- Ba2TiO4 (P21/c): r2SCAN meta-GGA formation energy per atom -3.30 eV/atom; vs experimental value: formation enthalpy -2243 kJ/mol, or -3.321 eV per atom
- KInS₂ (C2/c): r²SCAN+D3 lattice parameter along the a axis 10.994 Å, b 10.992 Å, unit-cell parameter c 14.983 Å, unit-cell angle β 101.72 deg
- ferruccite (sodium tetrafluoroborate): AM05 lattice parameter along the a axis 6.991 Å, b 6.326 Å, unit-cell parameter c 6.973 Å; vs experimental value: a = 6.837, b = 6.262, c = 6.792 Å (diffraction, on the paper's own axes)
- IrAs₃ (iridium triarsenide) (Im-3): AM05 formation energy per atom -0.43 eV/atom
- Th3N4 (R-3m): r²SCANh formation energy per atom -1.87 eV/atom; vs experimental value: formation enthalpy -1298 kJ/mol (298 K)
- CuAu-type NbIr: revPBE lattice parameter along the a axis 2.882 Å, unit-cell parameter c 3.903 Å; vs experimental value: a = 2.848, c = 3.863 Å (diffraction)
- monoclinic nickel tungstate: RPBE theoretical band gap E_g 1.25 eV; vs experimental value: band gap 2.97 eV (wolframite)
- La₄FeSb₂S₁₀ (Pbcm), structure from HSE06 relaxation: LAK theoretical direct gap E_g^dir 0.58 eV
- magnetite (iron(II,III) oxide) (Fd-3m): vdW-DF2 formation energy per atom -1.56 eV/atom; vs experimental value: formation enthalpy -1120 kJ/mol (298 K, thermochemical tables)
- corundum-type Mg₄Nb₂O₉: DFT-LDA (remark: of the electrons alone, at long wavelengths) refractive index n 2.02, birefringence magnitude 0.0227
- KIn(TeO₃)₂ (Pnma): RPBE formation energy per atom -1.20 eV/atom
- Li₃N (lithium nitride) (P6/mmm): DFT (PBEsol) atomic volume 10.8 Å³ per atom; vs experimental value: volume 11.36 Å³/atom (diffraction)